DFT results

* CoCu5Al (space group I4mm, #107): GGA-PBEsol volume 12 Å³ per atom
* Rb3BiS4 (space group I-43m, #217): MACE-MPA-0+D3(BJ) (machine-learned potential) volume 32 Å³ per atom
* Rh4InSn6 (space group I-42m, #121): r2SCAN+SOC volume 21 Å³ per atom
* Pt4Pd5Zn4 (space group I4/m): GGA-PBEsol volume 14 Å³ per atom
* Zr2TiGeO8 (space group Imm2, #44): rigid-ion Morse (force field) volume 11 Å³ per atom
* TiTaFeCo (space group F-43m): MACE-MPA-0 (machine-learned potential) volume 14 Å³ per atom
* Sr2ZnPAs (space group Cmc21): GGA-PBEsol volume 25 Å³ per atom
* NbZn (space group P4/nmm): SevenNet-0 (machine-learned potential) (remark: doubtful: it relaxed to a cell whose proportions differ from the given one's by over 8%) volume 17 Å³ per atom
* YFe2GeP (space group I4mm, #107): GGA-PBEsol volume 14 Å³ per atom
* LiBa2Sr2Bi3O12 (space group Fmmm, #69): r²SCAN volume 15 Å³ per atom
* NbWMo3 (space group I4mm, #107): GGA-PBEsol volume 16 Å³ per atom
* HfAuIn (space group I4/mmm, #139): r²SCAN volume 22 Å³ per atom
* TaPd2 (space group I4/mmm): PET-MAD-S 1.6 (machine-learned potential) volume 16 Å³ per atom [experimental value: TaPd2 (Immm): volume = 15.36 Å³/atom (diffraction)]
* Ca2MgAsBi (space group Cmc21, #36): PET-OMAD-S+D3(BJ) (machine-learned potential) volume 26 Å³ per atom
* Mg3ZnSeS2Te (space group Pmm2, #25): SevenNet-0 (machine-learned potential) volume 26 Å³ per atom
* PdCu2Au4 (space group P4/mmm, #123): SevenNet-l3i5 (machine-learned potential) volume 17 Å³ per atom
* In3Al2P2N2As (space group Pm, #6): PET-OMAD-S (machine-learned potential) volume 19 Å³ per atom
* Ta2Ni3PdAu2 (space group C222, #21): EAM (force field) volume 15 Å³ per atom
* Y6NiSi2 (space group P-62m, #189): MACE-MPA-0 (machine-learned potential) volume 24 Å³ per atom
* BeZnHg3Te5 (space group Pm, #6): r²SCAN volume 31 Å³ per atom
* Ga2Al2P3As (space group Cmm2, #35): BLYP+D3(BJ) volume 21 Å³ per atom
* CoCu3Ni (space group Cm, #8): HSE (remark: doubtful: the cell isn't fully relaxed) volume 12 Å³ per atom
* CsHgBiF6 (space group P312, #149): r2SCAN+D4 volume 23 Å³ per atom
* CdHgSe2 (space group Cm): GGA-PBEsol volume 28 Å³ per atom